{"compound": "Pt", "space_group": "Fm-3m", "method": "DFT-PBEsol", "elastic stiffness constant C44 [GPa]": 74.59, "experimental value": "C44 76.5 GPa (fcc)"}
{"compound": "TaP", "space_group": "P-6m2", "system": "+1.2% biaxial strain in the (0001) plane", "method": "DFT (r2SCAN)", "remark": "without LO-TO splitting", "top zone-centre optical mode [cm-1]": 363, "experimental value": "unstrained TaP (I41md): highest zone-centre phonon 411 cm⁻¹ (single crystal, Raman at room temperature)"}
{"compound": "InAl3O6", "space_group": "R3", "method": "DFT-PBEsol", "CBM effective mass [m_e]": 0.36}
{"compound": "LaNiGe", "space_group": "P2_1/c", "method": "DFT-PBE", "largest local magnetic moment (spin contribution) [μB]": 0.000}
{"compound": "Ga3Al2N5", "space_group": "I-4m2", "method": "TPSS", "CBM effective mass [m_e]": 0.21}
{"compound": "MnFePt2", "space_group": "I-4m2", "method": "DFT-PBE", "remark": "not the ground state", "cell volume per atom [A^3/atom]": 14}
{"compound": "Hf2ZrBC2", "space_group": "P3m1", "system": "+1% uniaxial strain along [0001]", "method": "DFT-PBE", "D(E) averaged from about 0.2 eV below to about 0.2 eV above EF [states/eV per atom]": 0.237, "strain energy per atom [meV atom⁻¹]": 1.187, "stress along the uniaxial loading direction (positive for tension) [GPa]": 2.796}
{"compound": "WMo", "space_group": "Cmme", "system": "+1.6% equibiaxial strain in (001), other strain components zero", "method": "DFT-PBE", "D(E) averaged from about 0.2 eV below to about 0.2 eV above EF [states/eV per atom]": 0.555}
{"compound": "TaNb2N3", "space_group": "P-3m1", "method": "DFT-PBEsol", "D(E) averaged from about 0.2 eV below to about 0.2 eV above EF [states/eV per atom]": 0.455}
{"compound": "Pb8SSe7", "space_group": "Amm2", "system": "under uniaxial strain of -1% in the [100] direction", "method": "rev-vdW-DF2", "stress along the uniaxial loading direction (positive for tension) [GPa]": -1.368}
{"compound": "Ba2TiSnO6", "space_group": "Fm-3m", "system": "at 8 GPa", "method": "SevenNet-0 (machine-learned potential)", "cell volume per atom [A^3/atom]": 13}
{"compound": "Ba4ZrTiSn2O12", "space_group": "I4/mmm", "method": "revPBE", "remark": "doubtful", "orientationally averaged effective hole mass (harmonic average) [m_e]": 1.315}
{"compound": "PbVN2", "space_group": "R-3m", "method": "DFT-PBEsol", "a [angstrom]": 2.989, "cell parameter along the c axis [angstrom]": 19.44, "calculated density [g/cm^3]": 9.481, "mean distance to the closest neighbouring atom [angstrom]": 2.207}
{"compound": "X1-LSO", "system": "-2.25% equibiaxial strain in (001), other strain components zero", "method": "DFT-PBE", "remark": "doubtful", "strain energy per atom [meV atom⁻¹]": 16.21}
{"compound": "Zn6S5Se", "space_group": "P3m1", "system": "under biaxial strain of -1.5% in the (0001) plane", "method": "PET-OMat-S (machine-learned potential)", "cell volume per atom [A^3/atom]": 20}
{"compound": "LaCuOS", "space_group": "P4/nmm", "system": "-3% uniaxial strain along [110]", "method": "PET-MAD-S 1.6 (machine-learned potential)", "cell volume per atom [A^3/atom]": 17, "experimental value": "unstrained LaCuOS (P4/nmm): volume 17.00 Å³/atom (diffraction)"}
{"compound": "Mg3YFeZn", "space_group": "Cmmm", "method": "DFT-PBE", "largest local magnetic moment (spin contribution) [μB]": 2.060}
{"compound": "Fe3Ni5Zn2", "space_group": "P4/mmm", "system": "shear strain of +2.25% between the [100] and [001] directions", "method": "DFT-PBE", "D(E) averaged from about 0.2 eV below to about 0.2 eV above EF [states/eV per atom]": 0.593, "spin polarization near the Fermi level [%]": -37.00, "largest local magnetic moment (spin contribution) [μB]": 2.680, "strain energy per atom [meV atom⁻¹]": 2.097, "tangential stress [GPa]": 2.565}
{"compound": "CsCl-type cobalt monosilicide", "method": "DFT-PBEsol", "formation energy per atom [eV per atom]": -0.5, "experimental value": "CoSi (FeSi type, P213): formation enthalpy -24 kcal/mol, or -0.52 eV/atom"}
{"compound": "GdRu4Ga8", "space_group": "I4/mmm", "system": "+3% equibiaxial strain in (001), other strain components zero", "method": "DFT-PBEsol", "D(E) averaged from about 0.4 eV below to about 0.4 eV above EF [states/eV per atom]": 0.825, "spin polarization near the Fermi level [%]": -2.75, "largest local magnetic moment (spin contribution) [μB]": 6.783, "strain energy per atom [meV atom⁻¹]": 27.18, "average in-plane normal stress (+ tensile, − compressive) [GPa]": 8.615}
{"compound": "SiGe", "space_group": "Pmma", "system": "-3% equibiaxial strain in (010), other strain components zero", "method": "PET-OMAD-S (machine-learned potential)", "frequency of the lowest Γ-point optical mode (negative values denote imaginary frequencies) [cm-1]": 80.01}
{"compound": "Ga5AlP6", "space_group": "P3m1", "method": "DFT-PBE", "cell volume per atom [A^3/atom]": 21}
{"compound": "Ga3Sc2InN6", "space_group": "P3m1", "method": "DFT (LDA)", "orientationally averaged effective hole mass (harmonic average) [m_e]": 0.608}
{"compound": "CuSn4", "space_group": "Ccce", "system": "-3% uniaxial deformation along [010], cell otherwise fixed", "method": "PBE+SOC", "remark": "doubtful", "D(E) averaged from about 0.2 eV below to about 0.2 eV above EF [states/eV per atom]": 0.445}